DFT results

Q: What does PBEsol give for LaIr (space group No. 194)?
A: The formation energy is -0.6 eV per atom.

Q: What does PBEsol give for neutral Ga on the As site (site 1 of 6) in In$_{6}$GaPAs$_{6}$ (space group No. 160) (supercell of 42 atoms)?
A: The calculated gap between filled and empty levels is 0.000 eV.

Q: What does LDA give for the YRu$_{2}$GeSi(100) surface (space group No. 107) (thickness t = 6.2 Å) (remark: doubtful: it includes the strain energy of another functional's geometry)?
A: The surface energy is 2.4 J/m².

Q: What does PET-OMat-S (machine-learned potential) give for Y$_{3}$Ge$_{2}$Si$_{2}$ (space group No. 12)?
A: The volume is 21 Å³ per atom.

Task: estimate the rev-vdW-DF2 result for TaS$_{2}$H (space group No. 160).
Answer: calculated widest gap near the Fermi level 1.913 eV and calculated gap between filled and empty levels 1.913 eV

Q: What does r2SCAN give for Ge$_{3}$Si$_{6}$C (space group No. 160) (remark: without LO-TO splitting)?
A: The highest zone-center phonon is 732 cm⁻¹.

Q: What does HSE06 give for Cd$_{3}$Zn$_{3}$Se$_{2}$Te$_{4}$ (space group No. 156)?
A: The calculated widest gap near the Fermi level is 1.117 eV and the calculated gap between filled and empty levels is 1.117 eV.

Q: What does PBEsol give for Ti$_{6}$Fe$_{2}$Co$_{3}$Ir (space group No. 107)?
A: The volume is 13 Å³ per atom.

Task: estimate the PBEsol result for Sr4IrAu (space group P4/mmm).
Answer: formation energy -0.3 eV per atom

Task: estimate the HSE06 result for the (100) surface of CaLa2Ru (space group C2/m) (18.8 Å film).
Answer: density of states within about 0.2 eV of the Fermi level 0.544 states/eV per atom

Q: What does r2SCAN give for thallium trifluoride (TlF$_{3}$) (space group No. 62)?
A: The volume is 12 Å³ per atom.
Experimentally, it has a volume of 12.25 Å³/atom (diffraction).

Q: What does HSE06 give for Sr2GeO4 (space group I4/mmm)?
A: The calculated band gap is 4.6 eV.

Task: estimate the r2SCAN result for SrRh$_{2}$B$_{2}$ (space group No. 70).
Answer: lattice constant a 6.033 Å, lattice constant b 9.396 Å and lattice constant c 10.64 Å
Experiment gives it a = 5.989 Å (axes reordered to a<b<c, on the paper's own axes).

Q: What does rVV10 give for NbSn$_{3}$S$_{8}$ (space group No. 156)?
A: The density of states within about 0.4 eV of the Fermi level is 0.230 states/eV per atom.

Task: estimate the SevenNet-l3i5 (machine-learned potential) result for Bi replacing S (site 1 of 2) in tantalum(IV) sulfide (TaS$_{2}$) (space group No. 166) (1-in-16 replacement) (remark: doubtful: it includes the strain energy of another functional's geometry).
Answer: substitution energy 1.8 eV

Q: What does PET-OMAD-S (machine-learned potential) give for Sb replacing Nb in Ta$_{6}$Nb$_{2}$CN$_{3}$ (space group No. 10) (1-in-4 replacement)?
A: The substitution energy is 3.5 eV.